First-principles data

formula; space group; system; functional; remark; result; experimental value
ReSeTe; -; two-dimensional crystal; DFT-PBE; doubtful; E_vac − E_F 4.13 eV; -
tetragonal YTaO4 (yttrium tantalum oxide); I-4m2, No. 119; cell parameters taken from ScTaO4; DFT-PBEsol; -; "mean nearest-neighbor separation 1.962 Å; ⟨d_NN⟩ (Y site, 6-fold coordination) 2.156 Å"; -
tetragonal LaBiAl2O6 (lanthanum bismuth aluminum oxide); P4/mmm, No. 123; -; MACE-MPA-0 (machine-learned potential); -; atomic volume 11.1 A^3/atom; -
AuAlF4; Cmmm; -; r²SCAN+D3(BJ); -; CBM effective mass 0.81 m₀; -
hexagonal Ti4TeS3; P-6m2, No. 187; shear strain of +1.5% between the [1-100] and [11-20] directions; DFT-PBE; -; "density of states within about 0.2 eV of the Fermi energy 0.624 states/eV per atom; elastic strain energy 0.671 meV/atom; shearing stress 0.876 GPa"; -
tetragonal TiNbO4 (titanium niobium oxide); I-4m2, No. 119; +3.6% (001) biaxial strain, out-of-plane dimension fixed; DFT-PBE; -; "mean nearest-neighbor separation 2.024 Å; minimum distance from O to its nearest neighbors 2.007 Å; maximum distance from O to its first-shell neighbors 2.081 Å"; -
monoclinic HfTi2IrSi4 (hafnium titanium iridium silicide); Pm, No. 6; +3% (001) biaxial strain, out-of-plane dimension fixed; DFT-PBE; -; theoretical energy gap 0.00 eV; -
CsCl-type AgZn; -; -; DFT-PBEsol; without LO-TO splitting; top zone-centre optical mode 161 1/cm; -
monoclinic WMoPt2 intermetallic; Pm, No. 6; [001] axis strained uniaxially by +4.5%; revTPSS; -; density of states within about 0.2 eV of the Fermi energy 0.763 states/eV per atom; -
orthorhombic Cs2S3 (cesium sulfide); Cmc2_1, No. 36; -; PET-OMat-S (machine-learned potential); -; atomic volume 37.0 A^3/atom; volume = 34.21 Å³/atom (diffraction)
pre-perovskite PbTiO3; I4/m, No. 87; -; PBE0; -; theoretical energy gap 4.37 eV; -
monoclinic Ga2Al2SiO8; C2/m, No. 12; -; DFT-PBEsol; -; theoretical energy gap 3.54 eV; -